Benchmark for C16H12MnN2O4 (P-1)

Volume. Calculations give 9.35 Å³/atom with r2SCAN+rVV10. Measurements give 9.89 Å³/atom (293 K, diffraction).